When MgBe2As2 (P-3m1) is measured, a = 3.781 Å (Guinier powder X-ray diffraction). At the DFT (r2SCAN) level, MgBe2As2 (P-3m1) shows a lattice parameter a of 3.779 Å, a unit-cell edge length c of 6.416 Å, a mass per unit volume of 4.021 g/cm^3, an average nearest-neighbor distance of 2.389 Å and a minimum nearest-neighbour distance of 2.295 Å.

According to DFT (PBEsol), CaMnZn2 (P4/nmm) has a lattice parameter a of 4.049 Å, a unit-cell edge length c of 9.606 Å, a mass per unit volume of 4.761 g/cm^3, an average nearest-neighbor distance of 2.725 Å and a minimum nearest-neighbour distance of 2.506 Å.

According to DFT (PBEsol), Pd_Ag in Lu2IrAgBi2 (R3m) (1 of 4 replaced) has a lattice parameter a of 4.665 Å, a unit-cell edge length c of 22.83 Å, a mean dopant–neighbour distance over the 8 closest atoms of 2.853 Å and a change in average atomic volume of -0.923 %.

At the DFT (PBE) level, Al_Sn (site 2 of 2) in TiSn3O8 (Immm) (Al doping level: 11.1%) shows a lattice parameter a of 6.294 Å, a lattice parameter b of 6.708 Å, a unit-cell edge length c of 6.745 Å, a mean dopant–neighbour distance over the 6 closest atoms of 1.968 Å and a change in average atomic volume of -2.007 %.

At the DFT (PBE) level, Sc3TiN4 (Pm-3m) shows a lattice parameter a of 4.443 Å.

Measurements on Na2CuF4 (P21/c) find a = 3.267 Å (single crystal, single-crystal X-ray diffraction, on the paper's own axes). According to DFT (PBEsol), Na2CuF4 (P21/c) has a lattice parameter a of 3.302 Å, a lattice parameter b of 9.216 Å, a unit-cell edge length c of 5.631 Å, a mass per unit volume of 3.600 g/cm^3, an average nearest-neighbor distance of 2.017 Å and an angle β between the conventional lattice vectors a and c of 92.81 °.

At the DFT (r2SCAN) level, YCN (C2/m) shows a lattice parameter a of 6.532 Å, a lattice parameter b of 3.755 Å, a unit-cell edge length c of 6.954 Å, a mass per unit volume of 4.488 g/cm^3, an average nearest-neighbor distance of 1.698 Å and an angle β between the conventional lattice vectors a and c of 94.31 °.

According to DFT (PBEsol), Ni substituting for Au (next to 2 Cu, 3 In and 3 Sn) in Au2Cu2In3Sn (P3m1) (12.5% Ni) has a lattice parameter a of 4.173 Å, a unit-cell edge length c of 10.46 Å, a mean dopant–neighbour distance over the 8 closest atoms of 2.627 Å and a change in average atomic volume of -1.465 %.

According to DFT (PBEsol), CaPbF4 (P21/m) (remark: doubtful) has a lattice parameter a of 6.201 Å and a lattice parameter b of 3.759 Å.

In the lab, MgIn2O4 (Fd-3m) shows a = 8.83 Å (H1_1 (spinel type), diffraction). According to DFT (r2SCAN), spinel MgIn2O4 has a lattice parameter a of 8.945 Å.

At the DFT (PBE) level, Mo_Zr in ordered Hf0.75Zr0.25N (Pm-3m) (1 of 4 replaced) shows a lattice parameter a of 4.542 Å, a mean dopant–neighbour distance over the 6 closest atoms of 2.277 Å and a change in average atomic volume of -1.051 %.

According to DFT (PBEsol), W2MoN3 (P-6m2) ((0001) biaxial strain, ε∥ = +2%) has a lattice parameter a of 2.901 Å and a unit-cell edge length c of 8.470 Å.

According to DFT (r2SCAN), C_N in Zr2N (P42/mnm) (1 of 8 replaced) has a lattice parameter a of 5.425 Å, a unit-cell edge length c of 3.318 Å, a mean dopant–neighbour distance over the 6 closest atoms of 2.297 Å and a change in average atomic volume of 0.761 %.

In experiments on YNb6Sn6 (P6/mmm), a = 5.75, c = 9.5 Å (293 K, diffraction). According to DFT (r2SCAN), YNb6Sn6 (P6/mmm) has a lattice parameter a of 5.784 Å, a unit-cell edge length c of 9.577 Å, a mass per unit volume of 8.132 g/cm^3, an average nearest-neighbor distance of 2.935 Å and an average bond length from Nb to its 10 closest atoms of 2.922 Å.

According to DFT (r2SCAN), Hf substituting for Th in YTh3 (Pm-3m) (1 in 24) has a lattice parameter a of 5.041 Å, a mean dopant–neighbour distance over the 12 closest atoms of 3.513 Å and a change in average atomic volume of -1.228 %.

At the DFT (PBE) level, Mo2Ga5 (P4/mbm) shows a lattice parameter a of 9.132 Å, a unit-cell edge length c of 2.738 Å, a mass per unit volume of 7.864 g/cm^3, an average nearest-neighbor distance of 2.701 Å and a minimum nearest-neighbour distance of 2.691 Å.